Computed values

Task: estimate the PET-OMat-S (machine-learned potential) result for Ti2TaAlC2 (P63/mmc) (remark: without LO-TO splitting).
Answer: highest zone-center phonon frequency 651 cm-1

Task: estimate the PBEsol result for ordered Ga0.5Al0.5P (P3m1, no. 156) (remark: without LO-TO splitting).
Answer: highest zone-center phonon frequency 438 cm-1

Task: estimate the PBE+D3(BJ) result for Ga2TeSe (R3m) (+0.75% uniaxial strain along [1-100]) (remark: without LO-TO splitting).
Answer: highest zone-center phonon frequency 286 cm-1

Q: What does MACE-MPA-0 (machine-learned potential) give for Mn2GeB (Pmn21) (remark: without LO-TO splitting)?
A: The highest zone-center phonon frequency is 539 cm-1.

Task: estimate the PET-OMat-S+D3(BJ) (machine-learned potential) result for ZnTiO3 (zinc metatitanate) (Pna2_1, no. 33) (+3% isotropic strain within the (001) plane) (remark: without LO-TO splitting).
Answer: highest zone-center phonon frequency 750 cm-1

Task: estimate the Tersoff (force field) result for SiGe (P-3m1) (-2.4% biaxial strain in the (0001) plane) (remark: without LO-TO splitting).
Answer: highest zone-center phonon frequency 532 cm-1
In the lab, Si0.5Ge0.5 (diamond-type random alloy, Fd-3m) shows a highest zone-centre phonon of 490 cm⁻¹ (film, 300 K, Raman scattering).

Q: What does MACE-MPA-0 (machine-learned potential) give for BaMnPbSb (Imm2, no. 44) (remark: without LO-TO splitting)?
A: The highest zone-center phonon frequency is 163 cm-1.

Q: What does PBE+D3(BJ) give for P-gold(I) bromide (-1.5% strain applied along the [100] axis) (remark: without LO-TO splitting)?
A: The highest zone-center phonon frequency is 239 cm-1.

Task: estimate the PBE result for ordered Sc0.8Al0.2N (I4/mmm, no. 139) (remark: without LO-TO splitting).
Answer: highest zone-center phonon frequency 750 cm-1

Task: estimate the MACE-MPA-0 (machine-learned potential) result for famatinite Ga0.75Al0.25As (+1% strain applied along the [100] axis) (remark: without LO-TO splitting).
Answer: highest zone-center phonon frequency 328 cm-1

Task: estimate the PBEsol result for alumotantite (aluminum tantalate) (-0.8% isotropic strain within the (010) plane) (remark: without LO-TO splitting).
Answer: highest zone-center phonon frequency 864 cm-1

Task: estimate the PET-MAD-S 1.6 (machine-learned potential) result for WTiSiGe (Pmm2, no. 25) (remark: without LO-TO splitting).
Answer: highest zone-center phonon frequency 387 cm-1